First-principles data

formula; space group; system; functional; remark; result; experimental value
Ni4TiGeO8; F-43m; +0.75% biaxial strain in the (111) plane; PBE; -; net moment 0.57 μB per atom; -
tetragonal ordered Hf₀.₂₅Zr₀.₇₅O₂; I4̄2m, No. 121; -; PBEsol; -; "lattice constant a 5.063 Å; lattice constant c 10.35 Å; density 7.263 g/cm³; mean distance to the nearest neighbour 2.069 Å; shortest distance from Zr to its first shell of neighbours 2.072 Å; longest distance from Zr to its first shell of neighbours 2.074 Å"; -
ZnMnTe2; Pmmm; on the lattice of CdMnTe2; PBEsol; -; "density of states within about 0.4 eV of the Fermi level 0.294 states/eV per atom; largest spin moment on one atom 3.973 μB"; -
B1 rubidium iodide; -; P = 1.5 GPa; r2SCAN; -; melting point 1057 K; RbI (Fm-3m) at ambient pressure: melting point 920 K (evaluated literature value)
VPO3; R3m; -; PBEsol; not the ground state; net moment 0.00 μB per atom; -
orthorhombic AgK₂Te₄V; Fddd, No. 70; -; PBE; doubtful; hole mass (harmonic mean over directions) 0.832 m_e; -
rhombohedral ordered Sn₀.₅Ge₀.₂Si₀.₃; R3m, No. 160; -; GFN1-xTB (tight binding); without LO-TO splitting; top optical phonon 426 cm⁻¹; -
tetragonal CoFe₂Pd; P4/mmm, No. 123; -; MACE-MPA-0 (machine-learned potential); without LO-TO splitting; top optical phonon 254 cm⁻¹; -